RbCdIrCl6 in P312, no. 149 by DFT-HSE06 → calculated E_gap 3.84 eV
Ba2CuN2 in I4/mmm, no. 139 by PBEsol+SOC → calculated E_gap 0.00 eV
Cu2MgSiSe2Te2 in Fmm2 by TASK → calculated E_gap 1.64 eV
CuAuCdGeTe4 in I-4, no. 82 by SCAN+rVV10 → calculated E_gap 0.00 eV
In2AlSb3 in Cm, no. 8 by WC → calculated E_gap 0.00 eV
ordered Ti1.5Hf0.5In in P4/mmm, no. 123 by HISS → calculated E_gap 0.00 eV
β-tin, -1.5% strain applied along the [110] axis by TPSS → calculated E_gap 0.00 eV; vs experimental value: unstrained Sn (I41/amd): band gap = 0 eV (a metal, no gap)
Cs3H2F in P-3m1, no. 164 by DFT-HSE06 → calculated E_gap 3.80 eV
In2Te in Cmcm, no. 63, (100)-plane biaxial strain: +2% by MS0 → calculated E_gap 0.00 eV
Mg2STe in R3m by DFT-HSE06 → calculated E_gap 2.33 eV
costibite (cobalt antimony sulfide) by DFT-HSE06 (remark: doubtful) → calculated E_gap 0.66 eV; vs experimental value: CoSbS (Pbca): band gap = 0.62 eV (single crystal, 10 K, absorption edge in optical conductivity)
In2Si in I4/mcm, no. 140, at the lattice parameters of In2Al by rMS-RPBEl → calculated E_gap 0.00 eV
2H-tungsten diselenide, [11-20], [0001] shear strain component = +4.5% by HSE06+D3(BJ) → calculated E_gap 1.48 eV; vs experimental value: unstrained WSe2 (2H, P63/mmc): band gap = 1.2 eV (bulk, indirect)
molybdenum mononitride (MoN) in P6_3/mmc, no. 194, +1% strain applied along the [0001] axis by HSE12s → calculated E_gap 0.00 eV; vs experimental value: unstrained MoN (hexagonal, ordered, P63mc): band gap = 0 eV (a metal, no gap)
AuPO4 in I-4 by DFT-r2SCAN → calculated E_gap 1.91 eV
Rb2Mg2AsBi in P4mm, no. 99 by MN15 → calculated E_gap 1.92 eV
SrZn2F6 in C2/m, no. 12, (001)-plane biaxial strain: +1.2% by DFT-HSE06 → calculated E_gap 6.88 eV
Bi2Sb2SSeTe4 in Cm, no. 8, -2% strain applied along the [001] axis by DFT (LDA) → calculated E_gap 0.47 eV
Mg7BeSe8 in P3m1, no. 156 by DFT-HSE06 → calculated E_gap 3.69 eV
Ta2W7 in P-3m1, no. 164 by HSEsol → calculated E_gap 0.00 eV
ZrVS4 in Cm, no. 8 by DFT (LDA) → calculated E_gap 0.00 eV
indium sulfide (In2S3) in I4_1md, no. 109 by AM05 → calculated E_gap 1.95 eV; vs experimental value: In2S3 (β, I41/amd): band gap = 2.0 eV
ZrNi2Si2 in I4/mmm, no. 139, +1.5% strain applied along the [001] axis by r2SCAN+rVV10 → calculated E_gap 0.00 eV
SnSi2 in Imma, no. 74, -2.25% biaxial (001) strain at constant perpendicular cell length by rSCAN → calculated E_gap 0.00 eV
TaV5C3 in R3, no. 146, at the lattice parameters of TaNb5C3 by DFT-HSE06 → calculated E_gap 0.00 eV
ferroelectric lithium tantalate in R3c, no. 161 by DFT-HSE06 → calculated E_gap 4.89 eV; vs experimental value: band gap = 4.5 eV (UV absorption edge)
Pb6SnTe7 in R-3m, no. 166 by DFT-HSE06 → calculated E_gap 1.00 eV
InGa4AlNP5 in Cm by DFT-HSE06 → calculated E_gap 0.97 eV
NbCo2Zn in Fm-3m, no. 225 by DFT-HSE06 → calculated E_gap 0.00 eV
WSi5C6 in P3m1, no. 156 by HISS → calculated E_gap 0.00 eV
SrCuSF in P4/nmm, no. 129 by DFT-PBEsol → calculated E_gap 1.64 eV; vs experimental value: band gap = 3.1 eV
Sn2AsSe in R-3m, no. 166 by DFT-HSE06 → calculated E_gap 0.00 eV